First-principles data

1. Fe5Rh4Cu in P4/m, No. 83: MACE-MPA-0 (machine-learned potential) G_H 47.43 GPa, E_VRH 131.1 GPa, C11 266.1 GPa, C12 115.9 GPa, C13 176.2 GPa, C33 200.2 GPa
2. In2GaAlSb4 in Pmm2, No. 25: PET-MAD-S 1.6+D3(BJ) (machine-learned potential) G_H 22.96 GPa, E_VRH 59.22 GPa, ν_H 0.290, H_V (empirical estimate) 3.467 GPa, longitudinal sound speed in the polycrystalline material 3.803 km s⁻¹, polycrystalline transverse sound velocity 2.069 km s⁻¹
3. Sr2CuTeO6 in Fm-3m, No. 225: MACE-MPA-0 (machine-learned potential) G_H 45.30 GPa, E_VRH 120.3 GPa, ν_H 0.327, longitudinal sound speed in the polycrystalline material 5.468 km s⁻¹, polycrystalline transverse sound velocity 2.771 km s⁻¹, Debye temperature Θ_D from the average sound velocity 393.1 K [expt.: Sr2CuTeO6 (I4/m): Debye temperature 381 K (polycrystal, calorimetric, T^3 term of the heat capacity below 10 K)]
4. Tl2TiF6 in P-3m1, No. 164: r2SCAN G_H 11.77 GPa, E_VRH 31.86 GPa, C11 56.09 GPa, C12 35.22 GPa, C13 25.75 GPa
5. Cu2NCl in C2, No. 5: PET-OMAD-S (machine-learned potential) G_H 10.74 GPa, E_VRH 30.99 GPa, ν_H 0.443, longitudinal sound speed in the polycrystalline material 4.485 km s⁻¹, polycrystalline transverse sound velocity 1.436 km s⁻¹, Debye temperature Θ_D from the average sound velocity 201.6 K
6. P2Se3 in R-3m: PBE+D3(BJ) G_H 33.43 GPa, E_VRH 81.27 GPa, C11 140.9 GPa, C12 29.88 GPa, C13 23.44 GPa, C33 48.75 GPa
7. ordered AlSe0.75S0.25 in P3m1, No. 156: MACE-MPA-0+D3(BJ) (machine-learned potential) G_H 19.95 GPa, E_VRH 51.16 GPa, C11 98.16 GPa, C12 34.95 GPa, C13 15.74 GPa, C33 50.12 GPa
8. Mn2Ni4CdGa in R-3m: MACE-MPA-0 (machine-learned potential) G_H 39.83 GPa, E_VRH 108.9 GPa, C11 247.0 GPa, C12 98.02 GPa, C13 84.01 GPa, C33 212.4 GPa
9. TaSTe in F-43m, No. 216: CHGNet 0.3.0 (machine-learned potential) (remark: doubtful: the cell is unstable against strain in DFT) G_H 4.54 GPa, E_VRH 12.78 GPa, C11 28.16 GPa, C12 20.86 GPa, C44 5.25 GPa, ν_H 0.408
10. LuZnSn in Ima2, No. 46: SevenNet-0 (machine-learned potential) (remark: doubtful: it relaxed to a cell whose proportions differ from the given one's by over 8%) G_H 10.82 GPa, E_VRH 30.72 GPa, ν_H 0.420, longitudinal sound speed in the polycrystalline material 2.956 km s⁻¹, polycrystalline transverse sound velocity 1.100 km s⁻¹, Debye temperature Θ_D from the average sound velocity 132.2 K
11. Bi2FeAlO6 in R3: MACE-MPA-0 (machine-learned potential) (remark: not the ground state) G_H 48.37 GPa, E_VRH 125.7 GPa, C11 220.7 GPa, C12 106.5 GPa, C13 38.22 GPa, C33 164.8 GPa
12. CdHg2S3 in Imm2, No. 44: RPBE G_H 17.96 GPa, E_VRH 48.85 GPa, ν_H 0.360, longitudinal sound speed in the polycrystalline material 3.620 km s⁻¹, polycrystalline transverse sound velocity 1.694 km s⁻¹